Simulation summary

PBE0 predicts that Li7Mn4CoO12 in C2 (+2% biaxial strain in the (001) plane, other dimensions held) (remark: not the ground state) has a net magnetization of 0.58 μB per atom.

DFT (PBEsol) predicts that BaY2MnO5 in Immm has a net magnetization of 0.46 μB per atom.

DFT (PBEsol) gives BiMn6Sn in No. 187 ((11-20) biaxial strain, ε = -3%) a net magnetization of 1.24 μB per atom.

rev-vdW-DF2 gives MoVSe4 in P-6m2 a net magnetization of 0.14 μB per atom.

revTPSS predicts that CaFeOS in No. 36 has a net magnetization of 0.00 μB per atom.

LAK predicts that CdFeO4Sr2 in No. 139 has a net magnetization of 0.48 μB per atom.

rev-vdW-DF2 gives CMo2N3Ti2 in No. 156 (-1% [0001] uniaxial strain) (remark: doubtful) a net magnetization of 0.12 μB per atom.

r2SCAN+rVV10 gives Au3Co2In3 in No. 156 (+3% [0001] uniaxial strain) a net magnetization of 0.44 μB per atom.

TPSS predicts that FeNaO2 in No. 12 has a net magnetization of 0.00 μB per atom. In the lab, FeNaO2 (R-3m) shows a saturation moment per atom of 1.25 μB (in a saturating field, pulsed-field magnetization to 25 T).

DFT (PBEsol) predicts that NaRu3Si2 in No. 191 has a net magnetization of 0.23 μB per atom.

DFT (PBE) gives Bi4FeMg3Sr3 in No. 186 a net magnetization of 0.21 μB per atom.

PBE+U gives BiCrO5Sn in No. 12 a net magnetization of 0.00 μB per atom.

DFT (PBEsol) gives Fe2PdPt in P3m1 a net magnetization of 1.56 μB per atom.

WC predicts that Bi2AlFeO6 in R3 (remark: not the ground state) has a net magnetization of 0.50 μB per atom.

revPBE predicts that CrO2Pd in No. 12 (-3% [010] uniaxial strain) has a net magnetization of 0.00 μB per atom.

PBE+U predicts that Bi3FeO6 in No. 159 has a net magnetization of 0.00 μB per atom.

DFT (PBEsol) predicts that F4FeKNa in No. 107 (external pressure of 3 GPa) has a net magnetization of 0.00 μB per atom.

PBE+U predicts that K14Co2O9 in P-3 has a net magnetization of 0.24 μB per atom.

PBE+U gives Cs2TlNiF6 in Fm-3m a net magnetization of 0.12 μB per atom.

optB86b-vdW predicts that Co in No. 229 has a net magnetization of 1.68 μB per atom. When it is measured, the saturation moment per atom is 1.41 μB (bcc).

PW91 predicts that LiRu3Si2 in No. 191 (lattice parameters set to YRu3Si2 values) has a net magnetization of 0.27 μB per atom.

PBE+U predicts that Ba2GdInSe5 in No. 36 has a net magnetization of 0.78 μB per atom.

PBEsol+U predicts that ilmenite-type MnNiO3 (under biaxial strain of +1.6% in the (0001) plane, other dimensions fixed) has a net magnetization of 0.20 μB per atom. Experimentally, unstrained MnNiO3 (ilmenite, R-3) has a saturation moment per atom of 0.14 μB (approximate, per formula unit).

LAK gives O3Pr2 in No. 164 a net magnetization of 0.80 μB per atom.